DFT results

Formula & Symmetry & Case & Functional & Remark & Result & experiment \\
\hline
defect chalcopyrite CdGa$_2$Se$_4$ & - & - & r2SCAN & - & ΔH$_f$ -0.75 eV atom⁻¹ & - \\
In$_4$GaP$_5$ & Imm2 & - & r2SCAN & doubtful: it includes the strain energy of another functional's geometry & ΔH$_f$ -0.39 eV atom⁻¹ & - \\
GeZrSi$_2$O$_8$ & I$\bar{4}$m2 & - & LDA & - & harmonic average of the effective mass of holes over crystal directions 1.885 mₑ & - \\
MgZnO2 & P3m1 & - & GLLB-SC & - & electron effective mass 0.33 mₑ & - \\
Zr$_5$TaC$_4$ & P3m1 & under 1.5 GPa pressure & PBE & - & density of electronic states g(E) within roughly 0.2 eV on either side of the Fermi level 0.528 states/eV per atom & - \\
MnCo$_3$ & P$\bar{6}$m2 & - & SevenNet-0 (machine-learned potential) & - & ΔH$_f$ 0.03 eV atom⁻¹ & - \\
La$_2$V$_2$O$_7$ & I4$_1$/a & - & PBE+U & - & average volume per atom 12.9 Å³/atom & - \\
KAu$_3$S$_2$ & C2/m & uniaxial ε_[001] = +2.25%, ε$_⊥$ = 0 & PBE & doubtful: it relaxed to a cell whose proportions differ from the given one's by over 8% & harmonic average of the effective mass of holes over crystal directions 2.148 mₑ; strain energy E$_s$ 0.912 meV atom⁻¹; tension-positive uniaxial stress 0.496 GPa & - \\
ScInN$_2$ & Cm & [001], [010] shear strain component = +1.2% & r2SCAN+rVV10 & - & theoretical smallest direct gap 1.783 eV & - \\
B2 MnZn & - & - & PBE & - & lattice parameter a 3.025 Å; ρ 7.215 g/cm³; mean NN distance 2.620 Å & a = 3.07 Å (diffraction) \\
MoS$_2$ & - & two-dimensional crystal, uniaxial Δa/a$_0$ = +2%, with a the shortest lattice vector & r2SCAN & - & theoretical E$_g$ 1.58 eV & - \\
Re$_3$B & Cmcm & (001) in-plane biaxial strain of -0.75% & r2SCAN & - & first-shell Re bond distance (max.) 2.233 Å; ε$_⊥$ (normal to the (001) plane) 0.817 % & - \\
LiF & - & - & GLLB-SC & doubtful & harmonic average of the effective mass of holes over crystal directions 2.823 mₑ & - \\
Cd4P6ICl & C2 & -0.8% biaxial strain in the (010) plane & PBE & - & average volume per atom 23.8 Å³/atom & - \\
Sr$_2$TiSnO$_6$ & I4/m & under 6 GPa pressure & SevenNet-0 (machine-learned potential) & - & average volume per atom 12.5 Å³/atom & - \\
Ge$_3$Sc$_2$Se$_3$Te$_3$ & C2/m & - & SevenNet-0 (machine-learned potential) & without LO-TO splitting & highest Γ-point phonon frequency 191 cm⁻¹ & - \\
Ba$_2$ZrTiO$_6$ & P4/mmm & under 4 GPa pressure & PBEsol & - & theoretical E$_g$ 1.84 eV & Ba2ZrTiO6 (alloy, Pm-3m) at ambient pressure: band gap = 3.3 eV (diffuse reflectance) \\
Cd2SSe & P-4m2 & - & SevenNet-0 (machine-learned potential) & - & elastic tensor component C$_{44}$ 19.93 GPa; isotropic Poisson ratio (VRH) 0.366; longitudinal sound speed in the polycrystalline material 3.647 km s⁻¹; polycrystalline transverse sound velocity 1.679 km s⁻¹; Θ$_D$ (elastic) 185.2 K & - \\
TiV2WN4 & Pmm2 & - & PET-OMat-S (machine-learned potential) & without LO-TO splitting & highest Γ-point phonon frequency 700 cm⁻¹ & - \\
Li$_6$NbAsO$_8$ & P2 & +3% [010] uniaxial strain & RPBE & - & theoretical E$_g$ 3.25 eV & - \\
SiO$_2$ & P6$_2$22 & ε$_{biax}$ = +3% in the (11$\bar{2}$0) plane, all other strains zero & non-SCC DFTB (tight binding) & - & strain energy E$_s$ 23.98 meV atom⁻¹; average in-plane stress (σ$_{xx}$ + σ$_{yy}$)/2 (tensile > 0) 9.342 GPa & - \\
chalcopyrite AgInS$_2$ & - & - & LDA & - & average volume per atom 23.3 Å³/atom & volume = 24.16 Å³/atom (diffraction) \\
Tl2InGaSe4 & I-42m & +4.5% uniaxial strain along [001] & GW (G0W0 from PBE) & - & theoretical smallest direct gap 1.536 eV & - \\
Mg$_4$PbP$_2$As$_2$ & P4/mmm & - & r2SCAN+D3(BJ) & - & density of electronic states g(E) within roughly 0.2 eV on either side of the Fermi level 0.628 states/eV per atom & - \\
1T-HfSe$_2$ & - & (0001) in-plane biaxial strain of -1% & PBE0 & - & theoretical smallest direct gap 2.726 eV & unstrained HfSe2 (1T, P-3m1): smallest direct gap = 2.02 eV (reflectivity) \\
YCl3 & - & sheet & MACE-MPA-0 (machine-learned potential) & - & mean 2D Young's modulus 12.99 N/m & - \\
In4BN3As2 & R3m & - & PET-MAD-S 1.6 (machine-learned potential) & - & ΔH$_f$ 0.26 eV atom⁻¹ & - \\
chalcopyrite AgAlSe$_2$ & I$\bar{4}$2d & (110) in-plane biaxial strain of -3% & PET-MAD-S 1.6 (machine-learned potential) & - & strain energy E$_s$ 11.53 meV atom⁻¹; average in-plane stress (σ$_{xx}$ + σ$_{yy}$)/2 (tensile > 0) -2.461 GPa & - \\
WMoTe4 & - & sheet, +0.8% biaxial strain in its plane & Stillinger-Weber (force field) & without LO-TO splitting & highest Γ-point phonon frequency 315 cm⁻¹ & - \\
Ta$_6$CN$_2$ & P$\bar{3}$1m & P$\bar{3}$1m chemical order, 33% hetero-pairs & PBE & - & ΔH$_f$ -0.84 eV atom⁻¹ & - \\
Cs$_2$Cu$_2$TiSe$_4$ & P4$_2$/mcm & under 1 GPa pressure & PBE & - & theoretical E$_g$ 1.34 eV & - \\
PbCl$_2$ & Fm$\bar{3}$m & - & GW (G0W0 from PBEsol) & - & theoretical smallest direct gap 5.049 eV & PbCl2 (Pnma): band gap = 4.86 eV (probably a direct gap, at an unstated temperature, from optical spectra, on microcrystals embedded in NaCl) \\